Simulation summary

Calculations on LaLuTa$_2$O$_8$ (space group C2, No. 5) (m/n superlattice, m = 1, n = 1) with HSE06@PBE yield a calculated bandgap energy of 5.90 eV.
With GGA-PBEsol, we obtain for ScVGaAs (space group Pmn2$_1$, No. 31) a volumetric mass density of 6.195 g/cc, a mean distance to the closest neighbouring atom of 2.557 angstrom, a lattice parameter along the a axis of 3.722 angstrom, a cell parameter along the b axis of 6.712 angstrom, a c lattice constant of 5.161 angstrom and an avg. distance from Ga to its 10 NNs of 2.719 angstrom.
With GGA-PBE, we obtain for Fe$_2$PtB$_3$ (space group Cmcm, No. 63) (remark: not the ground state) a maximum site-projected spin moment of 0.708 μ_B.
Experimentally, MoS2 (R3m) has a = 3.16, c = 18.45 Å (rhombohedral) and a density of 5.0098 g/cm³ (3R, single crystal). With PBE+D3(BJ), we obtain for 3R-MoS$_2$ a lattice parameter along the a axis of 3.152 angstrom, a c lattice constant of 17.96 angstrom, a volumetric mass density of 5.160 g/cc, a mean distance to the closest neighbouring atom of 2.399 angstrom and an avg. distance from S to its 3 NNs of 2.399 angstrom.
Calculations on a 2D slab of Zn$_2$PBr (bilayer, 0° twist, Br atop Br) with PBE+D3(BJ) (remark: doubtful) yield an ionization energy of 4.29 eV.
Calculations on EuSrAgAuAs$_2$ (space group P3m1, No. 156) (m/n superlattice, m = 1, n = 1) with PET-OMat-S (machine-learned potential) yield a Hill-averaged shear modulus G$_H$ of 28.52 GPa, a Young's modulus E in the Hill approximation of 72.64 GPa, a maximum phonon frequency at Γ (simulation cell) of 175.7 1/cm, a VRH Poisson's ratio of 0.274, a v$_L$ (polycrystal) of 3.438 km/s and a v$_t$ (polycrystal) of 1.919 km/s.
Calculations on AgYF$_4$ (space group R-3m, No. 166) with DFT-LDA yield a directional harmonic mean hole mass ⟨1/m$_h$*⟩⁻¹ of 3.102 m0.
With DFT-LDA, we obtain for CoNi3Si8 (space group C2/m) a lattice parameter along the a axis of 12.50 angstrom, a cell parameter along the b axis of 3.773 angstrom, a c lattice constant of 6.512 angstrom, a volumetric mass density of 5.052 g/cc, a mean distance to the closest neighbouring atom of 2.289 angstrom and a cell angle beta (conventional cell) of 100.2 degrees.
With DFT-LDA, we obtain for FeCoPtNi (space group Pmmm) a calculated bandgap energy of 0.00 eV.
Calculations on Ti$_2$PdPtGeSi (space group Pmm2, No. 25) (m/n superlattice, m = 1, n = 1) with WC yield a calculated bandgap energy of 0.81 eV.
In the lab, CaH2 (Pnma) shows a formation enthalpy of -181 kJ/mol. With PBE+D3(BJ), we obtain for CaH2 (space group Fm-3m) a ΔH$_f$ of -0.61 eV per atom.
Calculations on Mg$_3$S$_2$Se (space group P-3m1, No. 164) with GGA-PBE yield a conduction-band effective mass of 0.32 m0.